Compound & Symmetry & Case & Method & Result & expt. \\
\hline
trigonal YScAlN$_{3}$ & #156 & - & r²SCAN0 & computed VBM–CBM gap 2.33 eV & - \\
alpha-tin & #227 & uniaxial strain ∥ [111]: +3% & PBEsol & mean atomic volume 35.2 Å^3/atom & unstrained Sn (Fd-3m): volume 34.19 Å³/atom (diffraction) \\
cubic platinum silicide & #198 & - & PBE & mean atomic volume 15.2 Å^3/atom & PtSi (Pnma): volume 14.95 Å³/atom (diffraction) \\
tetragonal lutetium tantalate & #115 & - & r2SCAN & mean atomic volume 11.1 Å^3/atom & LuTaO4 (P2/c): volume 11.92 Å³/atom (diffraction) \\